First-principles data

- SnAu₆Sb (I4/mmm): r²SCAN unscreened plasma frequency 5.15 eV, root mean square (RMS) electron velocity on the Fermi surface 9.88 ×10⁵ m/s, λ × ρ0 19.4 ×10⁻¹⁶ Ω m², ωp,min 4.69 eV, maximum plasma frequency 5.97 eV, product of resistivity and electron mean free path along the most favourable axis 15.3 ×10⁻¹⁶ Ω m²
- ZrFe6Ge6 (P6/mmm): r²SCAN first-neighbor distance r(Fe–Ge) 2.50 Å, nearest-neighbour spacing d(Ge–Ge) 2.61 Å, first-neighbor distance r(Zr–Ge) 2.75 Å
- Sb (I41/amd): r2SCAN+rVV10 cell volume per atom 29 A^3/atom; vs measured: Sb (R-3m): volume 30.20 Å³/atom (diffraction)
- CaSr (Pmma): r²SCAN cell volume per atom 50 A^3/atom
- In₂CeTlBr₆ (R3): r2SCAN+U ΔHf -1.4 eV/atom
- SnK₃Te₃ (P2₁/c): r2SCAN+rVV10 shifted to the HSE06 gap calculated absorption onset energy minus bandgap 0.05 eV, direct absorption onset at α = 10 μm⁻¹ 2.32 eV, ideal PCE at 0.5 μm absorber thickness (direct transitions only) 20.6 %
- double perovskite strontium copper tungstate: r²SCAN avg. Bader charge (Sr) 1.65 e, avg. Bader charge (Cu) 1.26 e, avg. Bader charge (W) 3.09 e, avg. Bader charge (O) -1.27 e
- Ag2NiCr2S6 (C2/m): r²SCAN first-neighbor distance r(Ni–S) 2.27 Å, first-neighbor distance r(Cr–S) 2.36 Å, first-neighbor distance r(Ag–S) 2.37 Å
- Cr5Al (Cmmm): r²SCAN magnetization 0.44 T
- TlAtBr₂ (R3̄m): r2SCAN+rVV10 avg. Bader charge (Tl) 0.70 e, avg. Bader charge (At) 0.32 e, avg. Bader charge (Br) -0.51 e
- ZnAg₃Sr₄ (Pmm2): r²SCAN absorption cross section per particle volume (C_abs/V) for a small sphere immersed in water, 400 to 700 nm 43 μm²/μm³, absorption cross section per particle volume (C_abs/V) for a small sphere immersed in water, 700 to 1350 nm 6.2 μm²/μm³
- GaCuSr (P2₁3): r²SCAN reflectivity at 450 nm 57 %, reflectivity at 550 nm 60 %, reflectivity at 633 nm 59 %, reflectivity at 650 nm 60 %
- CuTlKCl₃ (Cmcm): r2SCAN+rVV10 formation energy relative to the convex hull 10 meV atom⁻¹, cohesive energy (E_coh) 3.27 eV/atom, ρ 4.55 g cm⁻³, DFT+SOC formation energy -1.349 eV/atom
- CaLa2Sn9 (P4/mmm): r²SCAN reflectivity at 450 nm 69 %, reflectivity at 550 nm 74 %, reflectivity at 633 nm 77 %, reflectivity at 650 nm 77 %
- Bi₃InAg₄Sr₂ (P4̄m2): r2SCAN+rVV10 wavelength of the reflectance dip 460 nm, reflectivity at the dip wavelength 40 %
- NaAcS₂O₈ (P1̄): r²SCAN cell volume per atom 13 A^3/atom
- ZrScAs (P4/nmm): r²SCAN number of 3d electrons per scandium atom in filled states 1.9, occupied Sc 3d band centre relative to EF -1.83 eV, number of 4d electrons per zirconium atom in filled states 3.3, occupied Zr 4d band centre relative to EF -1.90 eV, number of 4s electrons per arsenic atom in filled states 1.5, occupied As 4s band centre relative to EF -11.69 eV
- Pt₃La₂As (Fmmm): r²SCAN lightness in the CIE L*a*b* color space 75, color coordinate a* 4, b* coordinate in CIELAB colour space 1, C* value in CIELAB color space 4
- BiCu₂Sc₂ (P4/mbm): r²SCAN absorption cross section per particle volume (C_abs/V) for a small sphere immersed in water, 400 to 700 nm 13 μm²/μm³, absorption cross section per particle volume (C_abs/V) for a small sphere immersed in water, 700 to 1350 nm 4.9 μm²/μm³
- Au₃BaKH₆ (R3): r²SCAN ΔHf -0.3 eV/atom
- CdCaK₂Sb₂ (P4̄m2), 121Sb Mössbauer spectroscopy: r2SCAN+rVV10 δ(Sb) relative to InSb 0.75 mm/s, signed quadrupole coupling constant (QCC) of Sb 11.48 mm/s, electric field gradient Vzz at Sb -26.2 ×10²¹ V/m², EFG asymmetry parameter η at the Sb site 0.69
- W₄Ta₃La₇O₃₀ (P1̄): r²SCAN cell volume per atom 13 A^3/atom
- Cs₃BF₆ (Cmc2₁): r²SCAN electric field gradient Vzz at B -0.058 ×10²¹ V/m², EFG asymmetry parameter η at the B site 0.66, magnitude of CQ(B) 0.056 MHz, highest nuclear quadrupole resonance frequency of boron 0.030 MHz
- Ga₈Pd₂Mg (C2/m): r²SCAN Fermi-level density of states 0.33 per eV per atom
- C₂₀H₁₂Cd₃N₁₄S₆ (P1̄): r2SCAN+rVV10 electron effective mass m* (in-plane) 21 m_e, me* (DOS) 12 m_e, effective conduction band density of states (300 K) 1e+21 per cm³, energy of the next conduction band above the lowest one 0.06 eV, hole effective mass mh* 15 m_e, hole mass mh along the layers 12 m_e
- Nb₂TaTi₂B₆ (Cmmm): r²SCAN compression modulus 264 GPa
- Fe2TaGa (Fm-3m): r²SCAN N(EF) with SOC 0.41 per eV per atom
- yttrium dialuminide (P6₃/mmc): r²SCAN cell volume per atom 20 A^3/atom
- GaPd₅Mg (P4/mmm): r²SCAN number of 4d electrons per palladium atom in filled states 9.4, occupied Pd 4d band centre relative to EF -2.45 eV, number of 4s electrons per gallium atom in filled states 1.2, occupied Ga 4s band centre relative to EF -6.85 eV, number of 4p electrons per gallium atom in filled states 2.0, occupied Ga 4p band centre relative to EF -3.35 eV
- copper fluoroborate (C2/m): r2SCAN+U+rVV10 fully spin-polarised energy range at the top of the valence band 0.42 eV, onset of opposite-spin states above the bottom of the conduction band 4.48 eV
- BaSrCaFeO6 (F-43m): HSE calculated energy band gap 0.0 eV
- CrKCsO₄ (P2₁/m): r2SCAN shifted to the HSE06 gap refractive index at 589 nm nearly normal to the ab plane 1.85, refractive index at 589 nm for light polarized at 3° to a 1.87, index of refraction along b at a wavelength of 589 nm 1.87